Simulation summary

* A15 AuNb₃: OFR2 formation enthalpy -0.13 eV atom⁻¹
* SrHfO3 [P4/mbm]: DFT (LDA) formation enthalpy -3.77 eV atom⁻¹; vs measured: SrHfO3 (Pnma): formation enthalpy -1784 kJ/mol (298 K, Kubaschewski's thermochemical tables)